Calculated properties

CaB₁₂ (calcium dodecaboride) (space group Fm-3m, No. 225) by r2SCAN => magnetization M 0.00 μB per atom
Mg₂PN₃ (space group Cc, No. 9) by r2SCAN => average volume per atom 10.8 Å³/atom [experiment: Mg2PN3 (Cmc21): volume 10.87 Å³/atom (diffraction)]
Mn₂RhSn₃ (space group Cmmm, No. 65) by r2SCAN => theoretical energy gap 0.00 eV
Ag₂₄SeS₇F₈ (space group R3, No. 146), (10-11)-oriented surface by r2SCAN => surface energy per unit area 0.32 J m-2
CaIn₂Se₄ (space group Cccm, No. 66) by HSE06 => theoretical minimum vertical gap between the valence and conduction bands 2.64 eV, theoretical band gap including spin-orbit coupling 2.43 eV
Sr₃MgSn₃ (space group C2/m, No. 12) by r2SCAN => shear elastic modulus 26 GPa, E 64 GPa
MnNi3Ga (space group C2/c) by r2SCAN => E_form -0.28 eV per atom
ScSnO₂ (space group R-3m, No. 166) by r²SCAN+rVV10 => magnetization M 0.00 μB per atom
Zr2Fe3Ir (space group R-3m) by r2SCAN => ρ 9.68 g/cc, decomposition energy (negative if stable) -3 meV atom⁻¹, cohesive energy 5.84 eV per atom, density of states at the Fermi level 0.68 per eV per atom
K₂Na₂Gd₄Nb₂O₁₃ (space group C2/c, No. 15) by r2SCAN => ρ 5.64 g/cc, decomposition energy (negative if stable) -7 meV atom⁻¹, cohesive energy 6.12 eV per atom
RhSbSe (space group P2₁3, No. 198) by the study of doping limits (r²SCAN+rVV10, against HSE06's band edges) => E_CBM − E_pin for n-type doping -0.74 eV, VBM-referenced Fermi energy at the hole-doping limit -0.19 eV
Cs6Mn3Cl14 (space group P3) by r²SCANh => E_form -1.92 eV per atom
Li₂HfI₆ (space group R-3, No. 148), (2-1-16)-oriented surface by r²SCAN+D4 => surface energy per unit area 0.16 J m-2
Sn₃WO₆ (space group R-3, No. 148) by r2SCAN => incompressibility 68 GPa
Sc₃Ni₂Ir (space group P4/mmm, No. 123) by r²SCAN+rVV10 => average volume per atom 15.8 Å³/atom
Pb₇CuSn₂₄Te₃₂ (space group R3m, No. 160) by r2SCAN => shear elastic modulus 18 GPa, E 44 GPa
sanmartinite (zinc tungstate) by r²SCAN+U => average volume per atom 11.0 Å³/atom [experiment: volume 11.07 Å³/atom (293 K, diffraction)]
witherite (barium carbonate) (space group Pnma, No. 62), (201)-oriented surface by r²SCAN+rVV10 => surface energy per unit area 0.60 J m-2
Ti₃CrCo₂ (space group Cmmm, No. 65) by r2SCAN => ρ 6.40 g/cc, decomposition energy (negative if stable) 52 meV atom⁻¹, cohesive energy 4.72 eV per atom, density of states at the Fermi level 0.77 per eV per atom
Mg2CdZn2Se5 (space group I-4m2) by HSE06 => theoretical minimum vertical gap between the valence and conduction bands 2.49 eV
Cu₂Au (space group Cmcm, No. 63), (001)-oriented surface by r2SCAN => WF 4.72 eV
NaNbO₂ (space group P6₃/mmc, No. 194) by r2SCAN => magnetization M 0.00 μB per atom
GdMnO₃ (gadolinium manganite) (space group Pnma, No. 62) by r²SCAN+U+rVV10 => shear elastic modulus 77 GPa, E 200 GPa
Ta₄NbC₄ (space group I4/m, No. 87), ytterbium dissolved at low concentration by r2SCAN => solution energy of Yb 0.13 eV, solution enthalpy ΔH_sol of Yb at the solid solubility limit 0.39 eV, ΔV per Yb atom 6.4 Å3
UAl2Ge (space group P4/mmm), (111) surface by r2SCAN => surface energy per unit area 1.28 J m-2
CaIn5O8 (space group F-43m) by r2SCAN => incompressibility 139 GPa
CuCoS₄ (space group P2₁/c, No. 14) by r2SCAN (remark: the magnetic order is undecided) => largest local moment 0.78 Bohr magnetons, saturation magnetic polarisation Js 0.05 T, modulus of the electron spin polarization P(EF) 57 %, energy advantage of parallel spin alignment over the best alternative arrangement 3 meV per magnetic atom
MnNbSe₅ (space group P2₁/m, No. 11) by r2SCAN => average volume per atom 23.1 Å³/atom
Lu₂O₂S (lutetium oxysulfide) (space group P-3m1, No. 164) by G0W0 with the Bethe-Salpeter equation (from r²SCAN) => theoretical optical gap E_opt from G_0W_0 plus the Bethe-Salpeter equation 4.54 eV, G0W0-BSE energy of the first direct exciton 4.58 eV, theoretical exciton binding energy included in the optical gap 0.23 eV [experiment: band gap 4.48 eV (powder, diffuse reflectance)]
BaCu₃Sb₂ (space group C2/m, No. 12), (20-5)-oriented surface by r2SCAN => surface energy per unit area 0.65 J m-2
Nb₂Cu₃Ga (space group P6₃/mmc, No. 194) by r2SCAN => E_form -0.13 eV per atom
Lu₂Ge₂O₇ (lutetium pyrogermanate) (space group C2/m, No. 12) by r2SCAN => E_form -2.81 eV per atom